First-principles data

chalcopyrite ZnGeAs2 in I-42d by LC-ωPBE → average volume per atom 21.5 Å³ per atom [measured: volume = 22.40 Å³/atom (diffraction)]
ZrMoNbN3 in P3m1 by MACE-MPA-0 (machine-learned potential) → average volume per atom 11.4 Å³ per atom
GaAlN2 in Pmc21, (001) biaxial strain, ε = -2% by r2SCAN meta-GGA → average volume per atom 10.6 Å³ per atom
ZnCdAl3GaO8 in P-1 by r2SCAN+D3(BJ) → average volume per atom 10.1 Å³ per atom
CaZrP2O8 in P-3m1 by HSE06 hybrid DFT → average volume per atom 13.3 Å³ per atom
Pd3CuGa2 in P4/mmm by HSE06 hybrid DFT → average volume per atom 14.1 Å³ per atom
La2AgMg in Amm2 by vdW-DF (remark: doubtful: it relaxed to a cell whose proportions differ from the given one's by over 8%) → average volume per atom 31.2 Å³ per atom
InGa4As5 in Imm2 by PET-MAD-S 1.6 (machine-learned potential) → average volume per atom 23.9 Å³ per atom
W8Al3B in P422 by r2SCAN meta-GGA → average volume per atom 14.5 Å³ per atom
CuHg2GaTe4 in I-4 by GGA-PBEsol → average volume per atom 30.3 Å³ per atom
V10InGa in C2/m by GGA-PBEsol → average volume per atom 13.6 Å³ per atom
WC-type ZrS in P-6m2, +1% biaxial strain in the (10-10) plane by r2SCAN+SOC → average volume per atom 18.1 Å³ per atom [measured: unstrained ZrS (P4/nmm): volume = 19.88 Å³/atom (diffraction)]
beta-Ga2O3 in C2/m, -4.5% biaxial strain in the (001) plane by r2SCAN meta-GGA → average volume per atom 10.0 Å³ per atom [measured: unstrained Ga2O3 (C2/m): volume = 10.44 Å³/atom (273 K, diffraction)]
V4InSiC2 in P-6m2 by HSE06 hybrid DFT → average volume per atom 12.0 Å³ per atom
Ca2SSe in R-3m, (0001) biaxial strain, ε = +0.75% by r2SCAN meta-GGA → average volume per atom 24.9 Å³ per atom
ZrGeO4 in Cmmm, (001) biaxial strain, ε = -0.75% by rigid-ion Morse (force field) → average volume per atom 11.0 Å³ per atom [measured: unstrained ZrGeO4 (I41/a): volume = 10.41 Å³/atom (diffraction)]
rock salt AlAs by GGA-PBEsol → average volume per atom 18.0 Å³ per atom [measured: AlAs (F-43m): volume = 22.67 Å³/atom (diffraction)]
AlIn3N2PAs in P1, -3% uniaxial strain along [001] by r2SCAN+D3(BJ)-ATM → average volume per atom 18.6 Å³ per atom
phase III KNO3 by GGA-PBEsol → average volume per atom 15.3 Å³ per atom [measured: volume = 15.92 Å³/atom (diffraction)]
Ti5Nb in P6/mmm by r2SCAN meta-GGA → average volume per atom 17.3 Å³ per atom
Ti6Ga2C in P-62m by HSE12s → average volume per atom 14.6 Å³ per atom
CaGa2Si2 in P63/mmc by PET-OMAD-S (machine-learned potential) → average volume per atom 20.4 Å³ per atom
Zr3SSe5 in P3m1, P = 2 GPa by GFN1-xTB (tight binding) (remark: doubtful: it relaxed to a cell whose proportions differ from the given one's by over 8%) → average volume per atom 22.9 Å³ per atom
LaTaC2 in R-3m by HSE12 → average volume per atom 14.5 Å³ per atom